| Crystal | Space group | Case | measured | Theory | Remark | Result |
|---|---|---|---|---|---|---|
| cubic ETO | - | - | Young's modulus = 280 GPa (from the resonant ultrasound elastic moduli of Li et al.), C11 = 307.2 GPa (cubic perovskite, single crystal, 288 K, resonant ultrasound spectroscopy), C12 = 107.1 GPa (at 288 K, by resonant ultrasound spectroscopy, on a single crystal) | optB86b-vdW | - | isotropic shear modulus 107 GPa; isotropic Young's modulus 269 GPa; isotropic Poisson's ratio 0.262; elastic constant C11 354 GPa; elastic constant C12 106 GPa; elastic constant C13 106 GPa |
| perovskite OsNaO3 | - | - | - | LAK | - | isotropic shear modulus 99.4 GPa; isotropic Young's modulus 250 GPa; isotropic Poisson's ratio 0.258; elastic constant C11 310 GPa; elastic constant C12 79.1 GPa; elastic constant C13 154 GPa |
| rock-salt samarium monotelluride | - | 4f electrons in the valence | - | revPBE | - | isotropic shear modulus 22.3 GPa; isotropic Young's modulus 54.1 GPa; isotropic Poisson's ratio 0.212; elastic constant C11 84.3 GPa; elastic constant C12 4.7 GPa; elastic constant C13 4.7 GPa |
| zinc-blende copper iodide | - | - | C11 = 45.1 GPa (sphalerite), C12 = 30.7 GPa (sphalerite) | LAK | - | isotropic shear modulus 14.0 GPa; isotropic Young's modulus 37.6 GPa; isotropic Poisson's ratio 0.337; elastic constant C11 51.0 GPa; elastic constant C12 32.2 GPa; elastic constant C13 32.2 GPa |
| potassium lead chloride (KPb2Cl5) | P2_1/c | - | shear modulus = 11.1 GPa (G55, approximate), Young's modulus = 29.9 GPa (single crystal, E1, along axis 1, approximate) | BEEF-vdW | - | isotropic shear modulus 8.97 GPa; isotropic Young's modulus 22.0 GPa; isotropic Poisson's ratio 0.225; elastic constant C11 30.6 GPa; elastic constant C12 7.0 GPa; elastic constant C13 13.3 GPa |
| Be | P63/mmc | - | shear modulus = 145 GPa (polycrystal, high-purity block, ultrasonic), Young's modulus = 293 GPa (polycrystal, 298 K), Poisson's ratio = 0.08 (I-70A commercial grade), C11 = 281 GPa (hexagonal, single crystal), C12 = 27.7 GPa (hexagonal), C13 = 14 GPa (single crystal, 300 K) | RPBE | - | isotropic shear modulus 152 GPa; isotropic Young's modulus 320 GPa; isotropic Poisson's ratio 0.0504; elastic constant C11 303 GPa; elastic constant C12 27.0 GPa; elastic constant C13 11.1 GPa |
| franklinite (ZFO) | - | - | shear modulus = 62.5 GPa (single crystal, Hill average of ultrasonic elastic constants of Watanabe et al.), C11 = 250.5 GPa (ultrasonic phase comparison), C12 = 148.4 GPa (ultrasonic phase comparison) | r²SCAN | - | isotropic shear modulus 71.2 GPa; isotropic Young's modulus 189 GPa; isotropic Poisson's ratio 0.330; elastic constant C11 251 GPa; elastic constant C12 152 GPa; elastic constant C13 152 GPa |
| B1 lead(II) selenide | - | - | shear modulus = 26.2 GPa (isotropic average of measured elastic constants), Young's modulus = 65.2 GPa (rock salt, ultrasonic sound velocity), Poisson's ratio = 0.27 (polycrystal, PECS sintered), C11 = 123.7 GPa (rock salt, 298 K), C12 = 19.7 GPa (rock salt, 77.4 K) | r2SCAN+D3 | - | isotropic shear modulus 30.6 GPa; isotropic Young's modulus 77.2 GPa; isotropic Poisson's ratio 0.261; elastic constant C11 137 GPa; elastic constant C12 12.1 GPa; elastic constant C13 12.1 GPa |
| β-gallium(III) oxide | - | - | shear modulus = 79.9 GPa (single crystal, resonant ultrasound spectroscopy), Poisson's ratio = 0.295 (β, 298 K, Voigt average of measured single-crystal stiffnesses) | r²SCAN | - | isotropic shear modulus 79.4 GPa; isotropic Poisson's ratio 0.310; elastic constant C11 247 GPa; elastic constant C12 129 GPa; elastic constant C13 135 GPa; elastic constant C44 54.9 GPa |
| spinel nickel chromite | Fd-3m | - | C11 = 252 GPa (spinel), C12 = 140 GPa (spinel) | HSE | - | isotropic shear modulus 67.9 GPa; isotropic Young's modulus 183 GPa; isotropic Poisson's ratio 0.346; elastic constant C11 260 GPa; elastic constant C12 168 GPa; elastic constant C13 168 GPa |
| rhodochrosite (manganese(II) carbonate) | R-3c | - | C11 = 224 GPa (Brillouin scattering), C12 = 93 GPa (Brillouin scattering), C13 = 76 GPa (Brillouin scattering) | HSE06+D3 | D3 may have made this false | isotropic shear modulus 49.1 GPa; isotropic Young's modulus 129 GPa; isotropic Poisson's ratio 0.313; elastic constant C11 227 GPa; elastic constant C12 97.6 GPa; elastic constant C13 77.5 GPa |
| α-tungsten monoboride | - | - | WB (β, orthorhombic Bf CrB-type, Cmcm): Young's modulus = 608 GPa | LDA | - | isotropic shear modulus 223 GPa; isotropic Young's modulus 558 GPa; isotropic Poisson's ratio 0.253; elastic constant C11 611 GPa; elastic constant C12 259 GPa; elastic constant C13 253 GPa |
| rhombohedral boron carbide | R-3m | - | shear modulus = 188 GPa (ceramic, hot pressed, 21.7 wt% C), Young's modulus = 450 GPa (technical ceramic), Poisson's ratio = 0.18 (typical polycrystalline ceramic, density 2.52 g/cm3) | SCAN | - | isotropic shear modulus 192 GPa; isotropic Young's modulus 454 GPa; isotropic Poisson's ratio 0.182; elastic constant C11 531 GPa; elastic constant C12 114 GPa; elastic constant C13 73.9 GPa |
| ZrSiO4 | I41/amd | - | shear modulus = 108.92 GPa (zircon, single crystal, 298 K, Hill average from single-crystal elastic constants, ultrasonic pulse), Young's modulus = 230 GPa (zircon, 298 K, approximate), Poisson's ratio = 0.25 (zircon, 298 K), C11 = 431.4 GPa (zircon, 293 K, resonant ultrasound spectroscopy), C12 = 70.3 GPa (zircon), C13 = 154.2 GPa (zircon, single crystal, 298 K) | BEEF-vdW | - | isotropic shear modulus 97.5 GPa; isotropic Young's modulus 252 GPa; isotropic Poisson's ratio 0.292; elastic constant C11 368 GPa; elastic constant C12 54.1 GPa; elastic constant C13 141 GPa |
| NaCl-type strontia | - | - | shear modulus = 58.7 GPa, Young's modulus = 143 GPa (cubic, polycrystal, 293 K, isotropic average from single-crystal data), Poisson's ratio = 0.235 (isotropic average of measured elastic constants), C11 = 173 GPa (NaCl type, single crystal, 298 K), C12 = 45 GPa (NaCl type, single crystal, 298 K) | PBE0 | - | isotropic shear modulus 59.6 GPa; isotropic Young's modulus 147 GPa; isotropic Poisson's ratio 0.237; elastic constant C11 177 GPa; elastic constant C12 51.3 GPa; elastic constant C13 51.3 GPa |
| bismuth zinc oxyborate (Bi2ZnB2O7) | Pba2 | - | - | SCAN | - | isotropic shear modulus 49.1 GPa; isotropic Young's modulus 128 GPa; isotropic Poisson's ratio 0.300; elastic constant C11 180 GPa; elastic constant C12 69.5 GPa; elastic constant C13 75.0 GPa |
| AlB2-type tantalum diboride | P6/mmm | - | shear modulus = 228 GPa (powder), Young's modulus = 478 GPa (ceramic, 298 K, extrapolated to zero porosity) | r2SCAN0 | - | isotropic shear modulus 228 GPa; isotropic Young's modulus 558 GPa; isotropic Poisson's ratio 0.223; elastic constant C11 676 GPa; elastic constant C12 138 GPa; elastic constant C13 222 GPa |
| antifluorite magnesium plumbide | - | - | shear modulus = 28.4 GPa (Voigt average from measured stiffnesses), Young's modulus = 68.2 GPa, Poisson's ratio = 0.21, C11 = 71.7 GPa, C12 = 22.1 GPa | LAK | - | isotropic shear modulus 27.2 GPa; isotropic Young's modulus 64.9 GPa; isotropic Poisson's ratio 0.192; elastic constant C11 64.9 GPa; elastic constant C12 20.2 GPa; elastic constant C13 20.2 GPa |
| strontium nitrate (Sr(NO3)2) | Pa-3 | - | shear modulus = 11.5 GPa (293 K, Hill average of single-crystal elastic constants), Young's modulus = 36 GPa (298 K, Hill average of single-crystal elastic constants), Poisson's ratio = 0.302 (298 K, Hill average of single-crystal elastic constants), C11 = 42.55 GPa (293 K, ultrasonic), C12 = 29.21 GPa (293 K, ultrasonic) | revTPSS | - | isotropic shear modulus 12.4 GPa; isotropic Young's modulus 32.7 GPa; isotropic Poisson's ratio 0.320; elastic constant C11 40.7 GPa; elastic constant C12 25.1 GPa; elastic constant C13 25.1 GPa |
| barium hexaboride (BaB6) | Pm-3m | - | Young's modulus = 385.4 GPa (293 K) | r²SCAN | - | isotropic shear modulus 139 GPa; isotropic Young's modulus 319 GPa; isotropic Poisson's ratio 0.145; elastic constant C11 397 GPa; elastic constant C12 26.1 GPa; elastic constant C13 26.1 GPa |
| HfB2O5 | P2_1/c | - | - | r²SCAN | - | isotropic shear modulus 147 GPa; isotropic Young's modulus 367 GPa; isotropic Poisson's ratio 0.245; elastic constant C11 420 GPa; elastic constant C12 146 GPa; elastic constant C13 110 GPa |
| hauerite (manganese disulfide) | - | - | - | LAK | - | isotropic shear modulus 37.2 GPa; isotropic Young's modulus 94.0 GPa; isotropic Poisson's ratio 0.264; elastic constant C11 116 GPa; elastic constant C12 41.8 GPa; elastic constant C13 41.8 GPa |
| chromium gallium carbide (Cr2GaC) | P6_3/mmc | - | - | r²SCAN | - | isotropic shear modulus 94.9 GPa; isotropic Young's modulus 233 GPa; elastic constant C11 263 GPa; elastic constant C12 92.2 GPa; elastic constant C13 73.8 GPa; elastic constant C33 284 GPa |
| HT-LCO | - | - | shear modulus = 80 GPa (pulse-echo ultrasound), Young's modulus = 198 GPa (pulse-echo ultrasound), Poisson's ratio = 0.24 (pulse-echo ultrasound) | vdW-DF3-opt2 | - | isotropic shear modulus 91.8 GPa; isotropic Young's modulus 230 GPa; isotropic Poisson's ratio 0.253; elastic constant C11 361 GPa; elastic constant C12 106 GPa; elastic constant C13 70.6 GPa |